* ZrTiO4 (space group P-4m2): HSE03 calculated E_g 3.72 eV [experiment: ZrTiO4 (alloy, Pbcn): band gap = 3.65 eV (diffuse reflectance at room temperature)]
* NbMo5N6 (niobium molybdenum nitride) (space group P-3m1): DFT (PBE) N(E) within ~0.4 eV of E_F 0.471 states/eV per atom
* FeIr2NiC2 (iron iridium nickel carbide) (space group P-62m): DFT (PBE) cell volume per atom 10.6 Å³/atom
* CoFe intermetallic (space group R-3m): DFT (r2SCAN) N(E) within ~0.2 eV of E_F 0.759 states/eV per atom, mean Fermi speed 3.608 10⁵ m/s, spin polarization near E_F -67.17 %, highest spin magnetic moment among all atomic sites 2.744 Bohr magnetons [experiment: CoFe (Pm-3m): ordered moment = 2.9 μB (for Fe)]